Compound; Space group; System; expt.; Theory; Remark; Result
TiAs2S6; R3; (0001) biaxial strain, ε = -1.5%; -; r²SCAN+D3(BJ); -; min. optical phonon freq. at Γ (imag. as negative) 100.2 cm-1
CsRbZnSe; F-43m; -; -; DFT-HSE06; -; calculated band gap 2.4 eV
PtSb2; Fm-3m; -; -; DFT-PBEsol; -; "density of electronic states g(E) within roughly 0.2 eV on either side of the Fermi level 0.331 states/eV per atom; average v_F 7.248 10⁵ m/s"
Ti3C2Sn MAX phase; P63/mmc; -; -; DFT-r2SCAN; -; "phonon-limited basal-plane resistivity at 300 K 13.65 μΩ-cm; phonon-induced electrical resistivity in the c direction at 300 K 21.59 μΩ-cm; electron-phonon interaction constant lambda 0.251; mean free path of electrons at 300 K 11.50 nm"
Zr4TiIn; P4/mmm; -; -; r²SCAN+SOC; -; ΔH_f -0.1 eV/atom
TiZrCrRu; P4mm; -; -; MACE-MPA-0 (machine-learned potential); -; cell volume per atom 16 Å^3/atom
Hf4AgGaN2; P-6m2; -; -; DFT (LDA); doubtful: it includes the strain energy of another functional's geometry; ΔH_f -1.2 eV/atom
Zn2CdHgS3Se; Pm; -; -; RS-DDH; -; calculated band gap 1.6 eV
TaGaSeCl4; C2; -; -; r²SCAN+rVV10; doubtful; conduction-band effective mass 1.86 m₀
Au2Al2SSe3; C2; -; -; DFT-r2SCAN; -; static ε_r 10
AuGeTe4; C2/m; -; -; MACE-MPA-0 (machine-learned potential); -; bulk modulus K 27 GPa
CsHgInCl6; P312; -; -; PET-MAD-S 1.6 (machine-learned potential); -; cell volume per atom 34 Å^3/atom
ZnSnCl6; R-3; -; -; DFT (LDA); without LO-TO splitting; ω_max(Γ) 304 cm-1
orthorhombic SiS2; Ibam; -; highest zone-centre phonon = 630 cm⁻¹ (bulk chain structure of edge-sharing tetrahedra, Raman); rev-vdW-DF2; without LO-TO splitting; ω_max(Γ) 600 cm-1
BaCaZnBi2; Cmc21; -; -; HISS; -; cell volume per atom 33 Å^3/atom
LuO3; Cmcm; (001) biaxial strain, ε = -2%; -; optB88-vdW; -; density of electronic states g(E) within roughly 0.2 eV on either side of the Fermi level 1.051 states/eV per atom
L21 Co2MnGa; -; +1.6% [110] uniaxial strain; -; DFT-HSE06; doubtful; cell volume per atom 14 Å^3/atom
C3IN; P2_1/m; at 3 GPa; -; TM; -; calculated band gap 2.8 eV
SrCa2SSe2; Immm; (001) biaxial strain, ε = -1.2%; -; PET-MAD-S 1.6 (machine-learned potential); without LO-TO splitting; ω_max(Γ) 236 cm-1
TiW5Sb2; P-4m2; -; -; DFT-HSE06; -; density of electronic states g(E) within roughly 0.2 eV on either side of the Fermi level 0.407 states/eV per atom
WTiSiN; Pmm2; -; -; optB88-vdW; -; cell volume per atom 13 Å^3/atom
Th4N4ClF3; Cm; -; -; DFT-PBEsol; -; "v_t (polycrystal) 2.004 km/s; Debye temperature from elastic wave velocities 252.7 K"
Cd2Al2Se5; P-3m1; -; -; PBEsol+D3(BJ); -; bulk modulus K 50 GPa
GaAl2PSb2; P3m1; -; -; DFT-PBEsol; -; "min. optical phonon freq. at Γ (imag. as negative) 43.75 cm-1; average lattice thermal conductivity at 300 K 16.23 W m-1 K-1; lattice contribution to the thermal conductivity normal to the c axis at 300 K 16.55 W m-1 K-1; κ_L along the c axis at 300 K 15.60 W m-1 K-1; Tr(κ_L)/3 at 300 K with zero isotopic mass variance 16.49 W m-1 K-1"